Calculated properties

As measured, unstrained Na2WO4 (Fd-3m) has a = 9.13 Å (298 K, time-of-flight neutron powder diffraction). Calculations on cubic sodium wolframate (-1.5% strain applied along the [111] axis) with PBEsol yield a lattice constant a of 9.091 Å, a density of 5.195 g/cm³, a mean distance to the nearest neighbour of 1.953 Å, a shortest distance from W to its first shell of neighbours of 1.786 Å, a longest distance from W to its first shell of neighbours of 1.787 Å and a mean transverse strain of 0.447 %.

With PBE, we obtain for AsAlNSb (P3m1) a volume of 21.2 Å³ per atom.

Calculations on Ce2Ru3Pt3B4 (P6/mmm) with PET-OMat-S (machine-learned potential) (remark: without LO-TO splitting) yield a top optical phonon of 658 cm⁻¹.

Calculations on Ge2BiGaTe5 (P3m1, #156) (P3m1 ordering, 10% unlike pairs) with SCAN (remark: doubtful: it includes the strain energy of another functional's geometry) yield an energy relative to the P3m1 order with 20% unlike pairs of 8.716 meV/atom.

With PBE, we obtain for WMo (Cmmm, #65) (ε_biax = +1.5% in the (010) plane) (remark: without LO-TO splitting) a top optical phonon of 234 cm⁻¹.

Calculations on Mg3Cd4HgSe8 (Pm, #6) with revPBE+D3 yield a hole mass (harmonic mean over directions) of 0.334 m_e.

Calculations on Fe9CoPtPd (Pm) with PBEsol yield an energy of formation of 0.02 eV per atom.

Calculations on aluminium (+2% biaxial strain parallel to (001), zero out-of-plane strain) with PBEsol+D3(BJ) (remark: doubtful) yield an energy relative to the unstrained cell of 8.871 meV/atom.

Calculations on GaSc3N4 (P-43m, #215) (cell parameters taken from GaY3N4) with PET-OMAD-S (machine-learned potential) yield a bulk modulus of 67 GPa.

Calculations on Er4GdAl15 (R-3m, #166) with PBE+U yield an energy of formation of -0.42 eV per atom.

Calculations on Na2AgI3 (P-3m1) (+1.6% biaxial strain in the (0001) plane) with PBEsol yield a strain normal to the (0001) plane of -1.700 %.

Calculations on SnSi2CGe2 (Cm, #8) (+2.4% biaxial strain parallel to (001), zero out-of-plane strain) with r2SCAN yield a mean distance to the nearest neighbour of 2.173 Å, a shortest distance from Si to its first shell of neighbours of 1.916 Å and a longest distance from Si to its first shell of neighbours of 2.123 Å.

Calculations on NaLiS2 (P63/mmc) with PET-OMat-S (machine-learned potential) yield an energy of formation of -0.84 eV per atom.

Calculations on RuIr3Ni2 (P3m1, #156) with r2SCAN yield a volume of 13.1 Å³ per atom.

With PBEsol, we obtain for BiRuFe2O6 (R3, #146) (+3% biaxial strain parallel to (0001), zero out-of-plane strain) (remark: doubtful) a shortest distance from Fe to its first shell of neighbours of 1.962 Å.

With PBE, we obtain for VNb2TaO8 (P2/m, #10) (remark: doubtful) a net moment of 0.23 μB per atom.

Calculations on Hf3Ge3N8 (R-3m, #166) with PET-OMAD-S (machine-learned potential) yield a bulk modulus of 216 GPa.

With PBEsol, we obtain for Rh2O3(II)-type gallia (ε_biax = -1.2% in the (001) plane) (remark: doubtful) a hole mass (harmonic mean over directions) of 1.803 m_e.

Calculations on SnSi2 (I4/mmm, #139) with rev-vdW-DF2 yield a density of states within about 0.2 eV of the Fermi level of 0.469 states/eV per atom and a mean Fermi velocity of 11.70 10⁵ m/s.

With PBE+D3(BJ), we obtain for Ca2AsF (P-3m1, #164) a volume of 23.4 Å³ per atom.

With PBE, we obtain for Ga8P7Sb (Cm, #8) (remark: doubtful: the gap is so narrow that the bands may be inverted) a hole mass (harmonic mean over directions) of 0.204 m_e.

Calculations on InGaAl2O6 (Cm, #8) (+1.5% strain applied along the [001] axis) with GLLB-SC (remark: doubtful) yield a hole mass (harmonic mean over directions) of 1.950 m_e.

With HSE06@PBE, we obtain for Al3GaP4 (Cm, #8) (+3.6% [010] uniaxial strain, lateral dimensions fixed) a computed band gap of 2.11 eV.

With BLYP, we obtain for Ge5C3 (P-43m, #215) (cell parameters taken from Si5C3) a lowest optical phonon at the zone centre (negative if imaginary) of 129.6 cm⁻¹.

With PBE, we obtain for CsKNb2O6 (P4/mmm, #123) a computed smallest direct gap of 1.490 eV.

Calculations on GeGa2S4 (R-3m, #166) with rev-vdW-DF2 yield a volume of 19.2 Å³ per atom.

With PBE, we obtain for PbAl2TiO6 (P4/mmm) a bulk modulus of 184 GPa.

Calculations on Ba2SrTi3O9 (Cmmm, #65) (+1.2% strain applied along the [100] axis) with r2SCAN yield a lattice constant a of 5.686 Å, a lattice constant b of 16.80 Å, a lattice constant c of 3.955 Å, a density of 5.711 g/cm³, a mean distance to the nearest neighbour of 2.145 Å and a shortest distance from Ba to its first shell of neighbours of 2.805 Å.

Calculations on a sheet of niobium(IV) selenide (strained +1.2% along both in-plane axes) with PBE yield a density of states within about 0.2 eV of the Fermi level of 0.932 states/eV per atom, an energy relative to the unstrained cell of 3.859 meV/atom and a mean in-plane stress, positive in tension of 1.370 N/m.

Calculations on Zn2GeSiN4 (Pc) (-1.5% uniaxial strain along [001]) with LDA yield a computed band gap of 2.64 eV.

Calculations on V2SeS (C2/m, #12) (-2.25% [010] uniaxial strain, lateral dimensions fixed) with PBEsol yield a mean distance to the nearest neighbour of 2.347 Å, a shortest distance from V to its first shell of neighbours of 2.274 Å and a longest distance from V to its first shell of neighbours of 2.743 Å.

Experimentally, Si (Ia-3) has a bulk modulus of 117 GPa (Si-III (bc8), pressure derivative fixed at 5, compression). With spline MEAM (force field), we obtain for BC8 elemental silicon a bulk modulus of 165 GPa.